SSeW, neutral S vacancy defect in a sheet, 36-atom cell
functional: GGA-PBE
remark: doubtful
electron affinity: 4.5 eV

Na2LiCo3O6 (C2/m), (100) surface, 12.6 Å film
functional: LDA+U
electron affinity: 2.6 eV

ferroelectric LiNbO₃ (11-20) surface (R3c), 10.4 Å film
functional: GGA-PBE
electron affinity: 3.5 eV
observed: LiNbO3 (R3c): electron affinity 1.5 eV

AlAuO₂ (11-20) surface (R-3m), 5.8 Å film
functional: GGA-PBEsol
electron affinity: 4.0 eV

BiO₄Ta (110) surface (I4₁/amd), 10.5 Å film
functional: HSE06@PBE
electron affinity: 3.9 eV

Br₄CaSr (11-20) surface (R-3m), 10.4 Å film
functional: RPBE
electron affinity: 2.0 eV

AlB₂N₃ (010) surface (Cm), 4.0 Å film
functional: DFT-LDA
electron affinity: 4.4 eV

AgIO₄ (100) surface (I-42m), 7.8 Å film
functional: PBE+D3
electron affinity: 6.0 eV

tetragonal TlSe (I4/mcm), (101) surface, 10.8 Å film
functional: r²SCAN
electron affinity: 4.2 eV

BiSbSeTe₂ (R3m), isolated sheet, 3 layers
functional: HSE06@PBE
remark: doubtful
electron affinity: 4.3 eV

In2O3 (C2/m), (110) surface, 6.4 Å film
functional: GGA-PBEsol
electron affinity: 5.5 eV
observed: In2O3 (Ia-3): electron affinity 4.45 eV

cristobalite-like GeSe2 (I-42d), (110) surface, 8.2 Å film
functional: HSE06@PBE
electron affinity: 4.3 eV

F₆K₂Si, (110) surface slab, about 12 Å thick, with Br for the outermost F
functional: HSE
electron affinity: 2.1 eV

S₃SeW₂ (Pm), isolated sheet, 1 layer
functional: HSE06@PBE
electron affinity: 3.3 eV

InGaNAs (P3m1), (11-20) surface, 7.5 Å film
functional: PBE+D3(BJ)
electron affinity: 4.4 eV

GeO₄Zr (010) surface (P2₁/m), 5.6 Å film
functional: GGA-PBE
electron affinity: 3.6 eV

Br₂Cs₃I₂Rb (10-10) surface (R-3m), 7.4 Å film
functional: GGA-PBEsol
electron affinity: 1.8 eV

BiAsSeTe2 (R3m), sheet, 2 layers
functional: HSE06@PBE
remark: doubtful
electron affinity: 4.3 eV

rhombohedral Al₄C₃ (11-20) surface, 8.3 Å film
functional: GGA-PBEsol
electron affinity: 3.9 eV

zinc-blende ZnSe (F-43m), (110) surface, 8.0 Å film
functional: HSE
electron affinity: 3.3 eV
observed: electron affinity 4.12 eV ((110) face, photoemission ionisation energy minus band gap)

In2NP, (100) film, about 8 Å thick (on the ordered crystal's own axes), with Sb for the outermost P
functional: DFT-LDA
electron affinity: 4.3 eV

AlN, isolated sheet
functional: DFT-LDA
electron affinity: 2.5 eV

HfZrS4 (C2/m), sheet, 1 layer
functional: HSE06@PBE
electron affinity: 4.8 eV

GaS, isolated sheet
functional: PBE+D4
electron affinity: 3.9 eV